DFT results

intermetallic Sr5Pt2Zn5 in C2/m by r²SCAN → formation energy -0.5 eV atom⁻¹
WSi2N4 in P63/mmc by r2SCANh → net spin moment 0.0 μB per atom
Ba3ZnTa2O9 (barium zinc tantalum oxide) in P-3m1 by HSE → net spin moment 0.0 μB per atom
Ni3KSbO6 in C2/m by r2SCAN+U → average volume per atom 12 Å^3/atom
Ti2Nb3S2 (titanium niobium sulfide) in I4/mmm by r²SCAN → Wulff area fraction of the main facet family 88 %, flatness of the Wulff construction 14.37, elongation of the equilibrium crystal habit 1, Wadell sphericity of the Wulff polyhedron 0.37
CuCr2O4 (copper chromium oxide) in I41/amd by r2SCAN+U → density 5.40 g cm⁻³, energy above the convex hull of competing phases 15 meV atom⁻¹ [experiment: density 5.4 g/cm³ (tetragonal spinel)]
VMnP (vanadium manganese phosphide) in P-62m by r2SCAN+rVV10 → maximum on-site magnetic moment 2.40 Bohr magnetons, net magnetization 0.23 T, Fermi-level spin polarization magnitude 9 %, energy change from FM to the most stable non-FM ordering -145 meV per magnetic atom
alpha-AlCuCl4 by HSE → average volume per atom 27 Å^3/atom [experiment: AlCuCl4 (Pna21): volume 25.06 Å³/atom (293 K, diffraction)]
Na2Sr4O10 in C2/m by r²SCAN → net spin moment 0.0 μB per atom
SnMoO4 in Pnma by r²SCAN → average volume per atom 19 Å^3/atom
KNpO4 (potassium neptunium oxide) in Cmmm by r²SCAN → density 5.32 g cm⁻³, energy above the convex hull of competing phases 114 meV atom⁻¹, crystal binding energy relative to isolated atoms 5.30 eV atom⁻¹
Ba6LaO7 (barium lanthanum oxide) in I4/mmm, (0 0 1) surface, slab: large by r²SCAN → DFT-r2SCAN adsorption energy of atomic hydrogen -0.41 eV, CH3 adsorption energy (r2SCAN) 0.25 eV, ΔE(H*) − ΔE(CH3*) computed with r2SCAN -0.66 eV
KSc3O5 in Pnma by r2SCAN+rVV10 → density 3.44 g cm⁻³, energy above the convex hull of competing phases 33 meV atom⁻¹, crystal binding energy relative to isolated atoms 6.60 eV atom⁻¹
LiTi2N3 in Cmcm by HSE → formation energy -1.5 eV atom⁻¹
TcY7Si8O28 in P1 by r²SCAN → average volume per atom 13 Å^3/atom
BiPtTe (bismuth platinum telluride) in Pca21 by r²SCAN → density 11.63 g cm⁻³, energy above the convex hull of competing phases 12 meV atom⁻¹, crystal binding energy relative to isolated atoms 3.76 eV atom⁻¹, density of states at the Fermi energy 0.52 per eV per atom [experiment: BiPtTe (maslovite, Pa-3): density 11.81 g/cm³ (calculated from X-ray cell)]
Pb2Zr6N5 (lead zirconium nitride) in R-3m by r2SCAN+rVV10 → density 8.47 g cm⁻³, crystal binding energy relative to isolated atoms 6.65 eV atom⁻¹, density of states at the Fermi energy 0.263 per eV per atom
intermetallic Sc4Cu7Be in P-3m1 by r²SCAN → density 6.06 g cm⁻³, energy above the convex hull of competing phases 16 meV atom⁻¹, crystal binding energy relative to isolated atoms 4.16 eV atom⁻¹, density of states at the Fermi energy 0.66 per eV per atom
intermetallic V2Bi in I4/mmm by r²SCAN → formation energy 0.0 eV atom⁻¹
VKRbSeO5F in P21/c by HSE → calculated bandgap energy 4.8 eV
Sc6Sn2B (scandium tin boride) in Fm-3m, face: (1 0 0) by r2SCAN, with faces that a learned potential relaxed and DFT didn't → 5 nm particle formation energy from slabs optimized with a machine learning potential rather than DFT -0.366 eV atom⁻¹
K4V2O7 (potassium vanadium oxide) in P212121 by r²SCAN → shear elastic modulus 15 GPa, Young's modulus 39 GPa
W3Sc2Li2TeO16 in P2 by DD-r2SCANH with spin-orbit coupling → calculated bandgap energy 5.5 eV
Be2GeSiP4 in I-4 by HSE → calculated bandgap energy 1.6 eV
intermetallic Ta7Mo5Os4 in P-43m by r²SCAN → density 16.17 g cm⁻³, crystal binding energy relative to isolated atoms 7.65 eV atom⁻¹, density of states at the Fermi energy 0.302 per eV per atom
Al3NbO12P2 in C2 by r²SCAN → self-trapping energy of the electron polaron 1.21 eV, depth of the electron polaron state below the conduction band minimum 2.45 eV, Nb-site electron polaron level below the conduction band edge 2.45 eV
Rb16PbTi15O40 (rubidium lead titanium oxide) in Cm by r2SCAN+U → shear elastic modulus 31 GPa, Young's modulus 79 GPa
ordered Cs0.25Rb0.75VF3 in P63/mmc by HSE → average volume per atom 17 Å^3/atom
Ba8IrV15O64Se8 in Pm by r²SCAN → formation energy -2.2 eV atom⁻¹
Ga3GeS4 in P3m1 by r²SCAN → net spin moment 0.0 μB per atom
La5Au2Bi3Sb2 (lanthanum gold bismuth antimonide) in P-3m1 by r2SCAN+rVV10 → formation energy -1.2 eV atom⁻¹
CeZr2N4 (cerium zirconium nitride) in Cmcm, (1 3 1) surface by r²SCAN → surface energy 1.5 J/m²